Q: What does PBEsol give for cubic LiBa4Bi3O12 in Im-3m (+2% [111] uniaxial strain)?
A: The volume per atom is 15 Å^3/atom.

Q: What does PBEsol give for AgCuPdSn in Pmmm?
A: The volume per atom is 16 Å^3/atom.

Task: estimate the HSE06 result for cubic Co2AlSi in Fm-3m (ferromagnetic (001) planes stacked antiferromagnetically).
Answer: volume per atom 11 Å^3/atom

Q: What does r2SCAN+rVV10 give for trigonal HfSn4S7Se3 in P3m1?
A: The volume per atom is 24 Å^3/atom.

Q: What does SOGGA give for tetragonal CaPt2GaSi in P4/nmm?
A: The volume per atom is 18 Å^3/atom.

Q: What does PET-OMAD-S (machine-learned potential) give for Mg3In2Sn3 in Immm?
A: The volume per atom is 24 Å^3/atom.

Q: What does PBEsol give for tetragonal Zr2V4TaMoGe4 in I4mm?
A: The volume per atom is 15 Å^3/atom.

Q: What does PET-OMat-S (machine-learned potential) give for Al6PSb5 in Pmmm (at 3 GPa)?
A: The volume per atom is 20 Å^3/atom.

Task: estimate the PBEsol result for trigonal Eu2H3Cl in P-3m1 ((0001) in-plane biaxial strain of +2.4%).
Answer: volume per atom 15 Å^3/atom

Q: What does r2SCAN give for Al2SbAs in P-6m2?
A: The volume per atom is 21 Å^3/atom.

Task: estimate the MACE-MPA-0 (machine-learned potential) result for rhombohedral Au2InSn in R-3m (remark: doubtful: it relaxed to a cell whose proportions differ from the given one's by over 8%).
Answer: volume per atom 24 Å^3/atom

Q: What does rVV10 give for monoclinic C18H14N2S4 in P21/c?
A: The volume per atom is 11 Å^3/atom.
Experiment gives it a volume of 11.28 Å³/atom (295 K, diffraction).

Q: What does r2SCAN+D3(BJ) give for rhombohedral TaIr3 in R-3m?
A: The volume per atom is 15 Å^3/atom.
In the lab, TaIr3 (Pm-3m) shows a volume of 14.67 Å³/atom (diffraction).

Q: What does PBEsol give for In5GaAl2N4P4 in Pm?
A: The volume per atom is 18 Å^3/atom.

Q: What does PET-MAD-S 1.6 (machine-learned potential) give for orthorhombic CaCd in Pnma (remark: doubtful: it relaxed to a cell whose proportions differ from the given one's by over 8%)?
A: The volume per atom is 29 Å^3/atom.

Q: What does MACE-MPA-0 (machine-learned potential) give for tetragonal Cd2SeO in P-4m2?
A: The volume per atom is 22 Å^3/atom.